CaLaZnTaO6 in Cm by SevenNet-0+D3(BJ) (machine-learned potential) → volume 12.5 Å^3/atom
Ti3TaIn2 in P4/mmm, at 5 GPa by DFT-r2SCAN → (V − V$_{0}$)/V$_{0}$ -3.864 %
trigonal CCuNb$_{2}$S$_{2}$ in P3m1 by DFT-PBEsol → phonon-induced electrical resistivity parallel to the basal plane at 300 K 36.43 μΩ·cm, c-axis electron-phonon resistivity at 300 K 184.9 μΩ·cm, λ$_{ep}$ 0.540, electronic MFP λ$_{e}$ (T = 300 K) 3.858 nm
hexagonal CuGa$_{3}$Mg$_{3}$Pd$_{2}$ in P-62m by DFT-PBEsol → ΔE$_{f}$ -0.46 eV/atom
tetragonal Hg$_{2}$SSe in I-42d by DFT-r2SCAN → volume 27.9 Å^3/atom
rhombohedral CdSe$_{4}$TeZn$_{4}$ in R3m, ε$_{biax}$ = +1.6% in the (11-20) plane, all other strains zero by M08-HX → calculated VBM–CBM gap 3.04 eV
Ta2IrCo3 in R-3m by PET-OMat-S (machine-learned potential) (remark: without LO-TO splitting) → highest Γ-point phonon frequency 350 cm⁻¹
Pt3Co in Pm-3m by EAM (force field) → volume 13.9 Å^3/atom; vs measured: volume = 14.06 Å³/atom (diffraction)